DFT results

At the r2SCAN+D3(BJ)-ATM level, FrGaO₂ (space group I-42d) shows a volume of 18.4 Å³ per atom.
At the HSE06 level, Tl₆WO₁₂ (space group R-3) (on the lattice of La6WO12) shows a mean distance to the nearest neighbour of 2.035 Å and a mean distance from the Tl site to its 7 nearest neighbours of 2.497 Å.
At the LAK level, WRh₆Sn (space group P4/mmm) (remark: doubtful: it includes the strain energy of another functional's geometry) shows an energy of formation of -0.25 eV per atom.
At the PBEsol level, ordered AlAs₀.₄Sb₀.₆ (space group R3m) shows a calculated smallest direct gap of 0.564 eV.
At the SevenNet-0 (machine-learned potential) level, MgAl₂GeN₄ (space group Pm) shows an energy of formation of -0.98 eV per atom.
According to HSE06, WPtCu (space group I4mm) has a calculated band gap of 0.00 eV.
According to r2SCAN, TiIr₂Cu (space group I4/mmm) has a resistivity from phonons at 300 K (in the basal plane) of 24.23 μΩ cm, a resistivity from phonons at 300 K (along c) of 23.05 μΩ cm, an electron-phonon coupling constant λ of 0.644 and an electrons' mean free path at 300 K of 3.926 nm.
At the PBEsol+U level, KGaTe₂ (space group I-42d) shows a calculated smallest direct gap of 1.310 eV.
At the HSE06 level, W₈NbMo (space group P-1) shows a volume of 15.9 Å³ per atom.
At the PET-MAD-S 1.6+D3(BJ) (machine-learned potential) level, CIN (space group R3m) (at 1 GPa) shows a volume of 23.2 Å³ per atom.
According to PBEsol, wurtzite GaP (space group P6₃mc) (remark: doubtful) has a static permittivity of 12.3. As measured, GaP (zincblende, F-43m) has a static permittivity of 11.1 (298 K).
At the PBEsol level, In₄SbN₃ (space group P-43m) shows a density of 6.674 g/cm³, a mean distance to the nearest neighbour of 2.292 Å, a lattice constant a of 5.372 Å, a mean distance from Sb to its 4 nearest neighbours of 2.630 Å and a mean distance from N to its 4 nearest neighbours of 2.243 Å.
According to PET-OMAD-S (machine-learned potential), CaLiSb (space group I4/mmm) has a bulk modulus of 35 GPa.
According to PBEsol, BeCuGaS₃ (space group Cm) (remark: without LO-TO splitting) has a top optical phonon of 581 cm⁻¹.
At the LDA level, α-As2Te3 (space group C2/m) shows a volume of 27.0 Å³ per atom. In experiments on it, the volume is 28.45 Å³/atom (diffraction).
According to PET-OMat-S (machine-learned potential), K3TaTe4 (space group I-43m) (remark: without LO-TO splitting) has a top optical phonon of 202 cm⁻¹.
According to PBEsol, Cs2GaCl5 (space group I4mm) (on the lattice of Cs2InCl5) has a static permittivity of 6.9.
According to PBEsol, ordered In₀.₄Al₀.₆N (space group I-4m2) has a volume of 12.3 Å³ per atom.
At the PET-OMAD-S (machine-learned potential) level, LaScSi (space group P4/nmm) shows an energy of formation of -0.60 eV per atom.
According to HSE06, LiNbF₆ (space group Fm-3m) has a calculated smallest direct gap of 7.539 eV.
According to v2-sregTM, Mg₂Y₆Ga₃Si (space group I4mm) (-2.4% biaxial strain in the (001) plane, other dimensions held) has a density of states within about 0.4 eV of the Fermi level of 0.607 states/eV per atom.
At the DD-r2SCANH level, KAgO₂ (space group C2/c) (+1% biaxial strain in the (001) plane) shows a calculated band gap of 4.02 eV.
At the PET-MAD-S 1.6 (machine-learned potential) level, WMo₂ (space group P-1) (-3% biaxial strain in the (010) plane) shows a lowest optical phonon at the zone centre (negative if imaginary) of 106.2 cm⁻¹.
At the LDA level, HfMoTiN₃ (space group P-3m1) shows a density of states within about 0.4 eV of the Fermi level of 0.502 states/eV per atom.